Computed values

ordered Cd0.25Zn0.75O (space group C2/m) was studied in LDA, where its volume equals 10.1 Å³/atom.
A sheet of HfZrVSe6 (+0.5% biaxial strain in its plane) was studied in PW91 (remark: doubtful), where its work function Φ equals 5.53 eV.
Within PBE, CsRbSnBr2Cl4 (space group I-4m2) (+3% shear strain between [100] and [001]) (remark: doubtful: the differences between the cells may be largely numerical noise or rounding) is found to have an average electron effective mass of 0.55 m_0.
YAl2BN4 (space group P3m1) was studied in rev-vdW-DF2, where its volume equals 9.2 Å³/atom.
Within rev-vdW-DF2, Sn5O6 (space group P21/c) (+1.2% uniaxial strain along [001]) is found to have a calculated band-gap energy of 1.74 eV.
Within LDA, Ti3NbNi2Al6 (space group P2/m) is found to have a calculated band-gap energy of 0.00 eV.
Within PET-OMAD-S+D3(BJ) (machine-learned potential), cubic SrHfO3 (space group Pm-3m) is found to have a volume of 13.5 Å³/atom.
Within PBEsol, AgFeO2 (space group C2/m) is found to have a volume of 11.1 Å³/atom. Measurements on AgFeO2 (R-3m) find a volume of 12.39 Å³/atom (diffraction).
MnGeO3 (space group R3c) was studied in rigid-ion Morse (force field) (remark: not the ground state; doubtful), where its softest optical mode frequency at q = 0 (negative if unstable) equals 10.00 cm^-1.
ScCu2GaO4 (space group P-3m1) was studied in PBEsol, where its C33 equals 440.7 GPa, its C44 equals 22.89 GPa, its Voigt-Reuss-Hill Poisson ratio ν_VRH equals 0.353, its vL (polycrystal) equals 6.401 km s⁻¹, its S-wave velocity of the polycrystalline material equals 3.052 km s⁻¹ and its θD^el equals 449.1 K.
Within LDA, AuGa3 (space group Fm-3m) is found to have a calculated band-gap energy of 0.00 eV.
Na2SeO (space group P-6m2) (at 2.5 GPa) was studied in PBE, where its calculated Eg^dir equals 0.346 eV.